Task: estimate the r2SCAN-L result for Ru2Ni (I4/mmm).
Answer: computed band gap 0.0 eV

Q: What does vdW-DF3-opt1 give for AgBa2 (I4/mcm) (on the lattice of Ca2Ag) (remark: without LO-TO splitting)?
A: The highest zone-center phonon is 141 cm⁻¹.

Q: What does PBEsol+D3(BJ) give for Cl2TeZn2 (C2/m)?
A: The density of states within about 0.4 eV of the Fermi level is 0.127 states/eV per atom.

In the lab, Ga2O3 (C2/m) shows a band gap of 4.8 eV (approximate).
Task: estimate the r2SCAN meta-GGA result for beta-Ga2O3 (C2/m).
Answer: computed band gap 3.0 eV

Q: What does OFR2 give for S3TeVZr (P3m1) (remark: doubtful: it includes the strain energy of another functional's geometry)?
A: The formation energy is -1.2 eV per atom.

Task: estimate the PBEsol+DMFT result for AgNi7 (Fm-3m) (on the lattice of Pd7Ag).
Answer: largest lasting moment of a d shell in the paramagnet 0.678 μB, largest instantaneous moment of a d shell 1.051 μB and mass enhancement of the quasiparticles 5.764

Task: estimate the DFT (PBEsol) result for Lu3MgO (Pm-3m).
Answer: density 9.317 g/cm³, mean distance to the nearest neighbour 2.519 Å, lattice constant a 4.653 Å and mean distance from the Lu site to its 2 nearest neighbours 2.326 Å

Task: estimate the DFT (PBEsol) result for MoRhZr2 (Fm-3m).
Answer: density of states within about 0.2 eV of the Fermi level 0.780 states/eV per atom, mean Fermi velocity 3.918 10⁵ m/s, shear modulus (Hill average) 73.65 GPa, Young's modulus (Hill average) 193.9 GPa, elastic constant C11 320.2 GPa and elastic constant C12 103.7 GPa

Task: estimate the r2SCAN+D4 result for Bi3BrO4 (P4/mmm).
Answer: lowest optical phonon at the zone centre (negative if imaginary) 56.31 cm⁻¹, mean electronic relative permittivity 6.014, long-wavelength refractive index (mean over directions) 2.452 and birefringence (extraordinary less ordinary index) -0.168

Q: What does BEEF-vdW give for niobium disulphide (NbS2) (R-3m)?
A: The volume is 21 Å³ per atom.

Task: estimate the optB88-vdW result for ordered HfSe1.5Te0.5 (P3m1) (-0.75% uniaxial strain along [1-100]).
Answer: density of states within about 0.2 eV of the Fermi level 0.190 states/eV per atom

As measured, unstrained AsCu3S4 (Pmn21) has a volume of 18.27 Å³/atom (diffraction).
Q: What does DFT (PBEsol) give for AsCu3S4 (P-43m) (+2% uniaxial strain along [110])?
A: The volume is 18 Å³ per atom.

Q: What does PBEsol+DMFT give for CoBr3 (C2/m)?
A: The largest lasting moment of a d shell in the paramagnet is 0.025 μB and the largest instantaneous moment of a d shell is 1.228 μB.

Q: What does PBEsol+SOC give for Hg2MgMn2Te5 (Imm2) (remark: not the ground state)?
A: The magnetic moment is 1.0 μB per atom.

Q: What does HSE06 hybrid DFT give for ordered Cd0.25Hg0.25Zn0.5Se (I-4)?
A: The lowest optical phonon at the zone centre (negative if imaginary) is 42.05 cm⁻¹.

Task: estimate the DFT (PBEsol) result for BeCd2ZnSe4 (R3m).
Answer: electron effective mass 0.10 electron masses

Task: estimate the r2SCAN+SOC result for ordered Hg0.8Zn0.2S0.8Te0.2 (Imm2) (remark: doubtful: it includes the strain energy of another functional's geometry).
Answer: formation energy -0.4 eV per atom

Task: estimate the OFR2 result for ordered Hf2.5Zr0.5Rh2Cu (I4/mmm).
Answer: volume 17 Å³ per atom

Task: estimate the HSE06 hybrid DFT result for FeInRh2 (Fm-3m).
Answer: lowest optical phonon at the zone centre (negative if imaginary) 185.3 cm⁻¹

Q: What does PBEsol+DMFT give for NiRu2Y3 (P4/mmm)?
A: The computed band gap is 0.0 eV.

Q: What does r2SCAN meta-GGA give for Ag2AuHf (I4/mmm)?
A: The elastic constant C13 is 118.9 GPa, the elastic constant C33 is 157.0 GPa, the elastic constant C44 is 64.87 GPa, the Poisson's ratio (Hill average) is 0.374, the longitudinal speed of sound in a polycrystal is 3.731 km/s and the transverse speed of sound in a polycrystal is 1.674 km/s.

Task: estimate the DFT (PBEsol) result for Ba2I2MgS2 (I4/mmm).
Answer: hole mass (harmonic mean over directions) 0.861 m_e, shear modulus (Hill average) 19.98 GPa, Young's modulus (Hill average) 50.58 GPa, elastic constant C11 73.80 GPa and elastic constant C12 28.03 GPa

Task: estimate the DFT (PBEsol) result for YTaSb (P4/nmm) (on the lattice of YHfSb).
Answer: resistivity times mean free path, ρλ (along c) 32.79 10⁻¹⁶ Ω m²

Task: estimate the AM05 result for CoCu2InPd (P3m1) (remark: not the ground state).
Answer: magnetic moment 0.3 μB per atom